* CrF3 [R-3c]: PBE+D3 (remark: D3 may have made this false) ΔH_f -2.65 eV atom⁻¹; vs experiment: formation enthalpy -1159 kJ/mol, or -3.0031 eV/atom (hexagonal, 298 K)
* EuVO4 (europium(III) vanadate) [I41/amd]: rev-vdW-DF2 Eu spin moment 6.01 Bohr magnetons
* MgO [Fm-3m]: RPBE TO phonon wavenumber at the Brillouin zone centre 346 cm-1; vs experiment: zone-centre TO phonon 398 cm⁻¹ (table mostly at 300 K)
* Co2 Fe1 Si1 [Fm-3m]: HSEsol net magnetic moment μ 1.50 μ_B/atom; vs experiment: saturation moment per atom 1.5 μB (L2_1 Heusler)
* 1T-platinum disulphide [P-3m1]: r2SCAN meta-GGA ΔH_f -0.45 eV atom⁻¹; vs experiment: formation enthalpy -108.8 kJ/mol
* cubic SrF2 [Fm-3m]: r2SCAN+D3 static relative permittivity 6.5; vs experiment: static permittivity 6.6
* tremolite (Ca2Mg5Si8O22(OH)2): r2SCAN meta-GGA ε_inf 2.63
* weissbergite (thallium antimony disulfide) [P-1]: r2SCAN+rVV10 static relative permittivity 46.3; vs experiment: static permittivity 11.891 (300 K)
* Cd1 I6 Tl4 [P4/mnc]: optB88-vdW ΔH_f -0.66 eV atom⁻¹
* 2H-gallium monosulfide: AM05 (remark: it relaxed far from the starting structure) a-axis lattice constant 3.579 Å, lattice parameter c 21.761 Å; vs experiment: a = 3.585 Å (GaS type)
* SbSeI [Pnma]: PET-OMAD, harmonic, on a structure that the potential relaxed and DFT didn't (remark: without LO-TO splitting) highest optical phonon frequency at Γ 200 cm-1; vs experiment: SbSeI (Pnma): highest zone-centre phonon 206 cm⁻¹ (film, Raman scattering)
* Ca3Cr2Si3O12 garnet: vdW-DF3-opt2 single-crystal elastic constant C33 295 GPa, single-crystal elastic constant C44 80.2 GPa, single-crystal elastic constant C66 80.2 GPa; vs experiment: C44 84 GPa (uvarovite, garnet, single crystal, 298 K)
* L10 TiRh: BEEF-vdW a-axis lattice constant 2.976 Å, lattice parameter c 3.412 Å; vs experiment: a = 4.173 Å (CuAu type)
* altaite (lead monotelluride): PET-OMAD, harmonic, on a structure that the potential relaxed and DFT didn't TO phonon wavenumber at the Brillouin zone centre 43.4 cm-1; vs experiment: zone-centre TO phonon 31 cm⁻¹ (NaCl structure)
* LaCuOSe (lanthanum copper oxyselenide) [P4/nmm]: r2SCAN0 a-axis lattice constant 4.054 Å, lattice parameter c 8.842 Å; vs experiment: a = 4.066, c = 8.812 Å
* GaAs (gallium monoarsenide): revPBE+D3 static relative permittivity 15.0; vs experiment: static permittivity 13.2 (cubic)
* PdSe (palladium monoselenide) [P42/mbc]: B3LYP theoretical minimum vertical gap between the valence and conduction bands 1.25 eV
* CrP4 (chromium tetraphosphide) [C2/c]: r2SCAN meta-GGA atomic volume 15.5 Å³ per atom
* Ba3 Cs2 O14 P4 [P212121]: HSE06+D3 a-axis lattice constant 8.935 Å, b-axis lattice constant 9.522 Å, lattice parameter c 18.606 Å; vs experiment: a = 9.017, b = 9.606, c = 18.689 Å (296 K, diffraction, on the paper's own axes)
* Ni5 Pr1 [P6/mmm]: B3LYP atomic volume 14.8 Å³ per atom; vs experiment: volume 14.17 Å³/atom (diffraction)
* pyrophanite (manganese metatitanate): B3LYP atomic volume 11.1 Å³ per atom; vs experiment: volume 10.89 Å³/atom (diffraction)
* C15 ZrMo2 [Fd-3m]: rev-vdW-DF2 K_0 197 GPa; vs experiment: bulk modulus 200.4 GPa (C15, sample with 5% Mo second phase, 0.7% porosity, ultrasonic velocities)
* BiCdO2Cl [P21/m]: AM05 a-axis lattice constant 6.301 Å, b-axis lattice constant 4.208 Å, lattice parameter c 7.541 Å, β 95.10 deg; vs experiment: a = 7.588, b = 4.14, c = 6.059 Å (293 K, powder X-ray diffraction, on the paper's own axes)
* Ge3 Mo5 [P63/mcm]: r2SCAN-L Mo spin moment 0.00 Bohr magnetons